Computed values

At the r2SCAN+rVV10 level, B₂NSb (C2/m) shows a density of states within about 0.2 eV of the Fermi level of 0.075 states/eV per atom.
According to PBE+D3(BJ), LaGaAs (I-4m2) (-2% biaxial strain in the (100) plane) has a density of states within about 0.2 eV of the Fermi level of 0.303 states/eV per atom, an energy relative to the unstrained cell of 4.974 meV/atom and a mean in-plane stress, positive in tension of -1.883 GPa.
In the lab, PtCo (P4/mmm) shows an ordered moment of 1.7 μB (for Co, on a powder). According to GGA-PBE, fct PtCo has a density of states within about 0.2 eV of the Fermi level of 1.069 states/eV per atom, a mean Fermi velocity of 4.012 10⁵ m/s, a spin polarisation near the Fermi level of -61.89 % and a largest spin moment on one atom of 1.889 μB.
At the r²SCAN level, W₂RbO₆ (Fm3̄m) (+3% biaxial strain in the (001) plane) shows a density of states within about 0.2 eV of the Fermi level of 0.157 states/eV per atom.
According to r²SCAN, In2NSb (P3m1) (remark: doubtful) has a density of states within about 0.2 eV of the Fermi level of 0.235 states/eV per atom and a mean Fermi velocity of 8.917 10⁵ m/s.
At the LDA level, dinickel boride (Ni₂B) (I4/mcm) shows a density of states within about 0.2 eV of the Fermi level of 0.588 states/eV per atom.
According to GGA-PBEsol, Al₃CuAg (Cm) (+2.4% uniaxial strain along [100], other dimensions held) has a density of states within about 0.2 eV of the Fermi level of 0.333 states/eV per atom, an energy relative to the unstrained cell of 3.913 meV/atom and a uniaxial stress, positive in tension of 3.160 GPa.
At the GGA-PBEsol level, Pt3PdGe2Si2 (Pm) (+3% biaxial strain in the (001) plane) shows a density of states within about 0.2 eV of the Fermi level of 0.242 states/eV per atom, an energy relative to the unstrained cell of 17.82 meV/atom and a mean in-plane stress, positive in tension of 6.246 GPa.